{"compound": "KPdF3", "space_group": "#221", "method": "DFT-HSE06", "volume [Å³/atom]": 15.8}
{"compound": "KFeN2", "space_group": "#15", "method": "DFT-r2SCAN", "incompressibility [GPa]": 34}
{"compound": "Li2MgGeSe4", "space_group": "I-4", "method": "HSEsol", "volume [Å³/atom]": 23.8}
{"compound": "Li3CoNiGa3", "space_group": "#160", "method": "DFT-r2SCAN", "volume [Å³/atom]": 12.4}
{"compound": "Mn2BiSb", "space_group": "#164", "system": "transition: Curie", "method": "PBE linear response, Monte Carlo", "TC (linear response) [K]": 674}
{"compound": "Cs5AuSn4", "space_group": "#2", "method": "DFT-HSE06", "theoretical band gap Eg [eV]": 1.43}
{"compound": "LiCa2Ga", "space_group": "#38", "method": "DFT-r2SCAN", "magnetic moment [μB/atom]": 0.00}
{"compound": "KCuHfS3", "space_group": "#63", "method": "an optimally tuned hybrid (PBE-based, with a spin-orbit correction)", "theoretical Eg^dir − Eg (optimally tuned hybrid) [eV]": 0.04}
{"compound": "Li2Co3", "space_group": "#129", "method": "DFT-r2SCAN", "heat of formation [eV per atom]": 0.09}
{"compound": "Y4Bi2Te3", "space_group": "#164", "method": "r2SCAN+rVV10", "magnetic moment [μB/atom]": 0.00}
{"compound": "CsCaZnCl5", "space_group": "#2", "method": "r2SCAN+rVV10", "volume [Å³/atom]": 27.9}
{"compound": "AlB2-type TaB2", "method": "DFT-PBE", "incompressibility [GPa]": 305, "experiment": "bulk modulus = 336.3 GPa (AlB2-type hexagonal, powder, equation of state from high-pressure X-ray diffraction)"}
{"compound": "MgPuO2(OH)4·2H2O", "space_group": "#2", "method": "DFT-HSE06", "heat of formation [eV per atom]": -1.53}
{"compound": "Li5Tc3O13", "space_group": "#173", "method": "DFT-r2SCAN", "volume [Å³/atom]": 13.8}
{"compound": "Ba2YSc3O8", "space_group": "P4/mmm", "method": "DFT-PBE", "volume [Å³/atom]": 14.5}
{"compound": "Ba2Pt9Ag2Zn6", "space_group": "#166", "method": "DFT-r2SCAN", "volume [Å³/atom]": 17.7}
{"compound": "LaAlSiO5", "space_group": "P31", "method": "DFT-r2SCAN", "heat of formation [eV per atom]": -3.37}
{"compound": "Ra2LaTaO6", "space_group": "C2/m", "method": "DFT-r2SCAN", "volume [Å³/atom]": 16.8}
{"compound": "PdPtI4", "space_group": "#15", "method": "HSE06+D3", "volume [Å³/atom]": 30.2}
{"compound": "FeAuAl3", "space_group": "#156", "method": "DFT-r2SCAN", "magnetic moment [μB/atom]": 0.28}
{"compound": "BaThBi2", "space_group": "#225", "method": "r2SCAN+rVV10", "volume [Å³/atom]": 33.9}
{"compound": "MnSiF6", "space_group": "#148", "method": "DFT-HSE06", "theoretical direct gap Eg^dir [eV]": 6.87, "ρ [g/cc]": 3.16}
{"compound": "PtIn2", "space_group": "#225", "method": "DFT-r2SCAN", "ρ [g/cc]": 10.74, "cohesive energy (E_coh) [eV per atom]": 4.10, "density of states at the Fermi level [per eV per atom]": 0.366, "experiment": "density = 10.94 g/cm³ (damiaoite)"}
{"compound": "Cu2MgZrO4", "space_group": "C2/m", "method": "the Bethe-Salpeter equation (on r2SCAN's bands)", "lowest singlet exciton binding energy from the Bethe–Salpeter equation [eV]": 0.271, "energy separation from S1 to the first bright excitonic state [meV]": 0.000}